We ran GGA-PBEsol on AgTi (P-3m1) ((4,4) superlattice) and found that its density is 7.734 g/cm³, its mean distance to the nearest neighbour is 2.822 Å, its lattice constant a is 2.886 Å, its lattice constant c is 18.54 Å, its mean distance from Ti to its 12 nearest neighbours is 2.857 Å and its mean distance from Ag to its 12 nearest neighbours is 2.883 Å.

We ran optB88-vdW on Al4AsGa2Sb5 (P3m1) (remark: doubtful: the gap is so narrow that the bands may be crossed or inverted) and found that its calculated band gap is 0.10 eV.

We ran HSE on Pd4Zn2InSn (P4/mmm) and found that its calculated band gap is 0.00 eV.

We ran r²SCAN on Bi2SO6 (C2/c) and found that its volume is 13.1 Å³/atom.

When wolframite-type MgWO4 (P2/c) (+0.8% biaxial strain in the (001) plane) is calculated with DD-r²SCANH, the calculated band gap is 5.85 eV. Measurements on unstrained MgWO4 (P2/c) find a band gap of 4.95 eV (77 K, excitation threshold of thermally stimulated luminescence).

When Cd3Mg3S4Te2 (P3m1) is calculated with r²SCAN, the density is 4.022 g/cm³, the mean distance to the nearest neighbour is 2.526 Å, the lattice constant a is 4.259 Å, the lattice constant c is 20.86 Å and the mean distance from the Mg site to its 4 nearest neighbours is 2.604 Å.

When Ge2N2O (I4/mmm) is calculated with DFT-LDA, the volume is 13.4 Å³/atom. Experimentally, Ge2N2O (Cmc21) has a volume of 13.68 Å³/atom (diffraction).

We ran GGA-PBEsol on BiHf2NaO6 (R3) (under uniaxial strain of +1% in the [11-20] direction) (remark: without LO-TO splitting) and found that its top optical phonon is 780 cm-1.

We ran optB88-vdW on NaCuS (P63/mmc) and found that its volume is 18.5 Å³/atom.

When CuIn2PS2 (I-4m2) is calculated with PET-OMat-S (machine-learned potential) (remark: without LO-TO splitting), the top optical phonon is 316 cm-1.

We ran r²SCAN on Cd2Hg2SeS2Te (Pm) (+2% uniaxial strain along [010]) and found that its lowest optical phonon at the zone centre (negative if imaginary) is 11.94 cm⁻¹.

We ran HSE on Fe2O6Sr (P-31m) (remark: not the ground state) and found that its calculated band gap is 2.31 eV.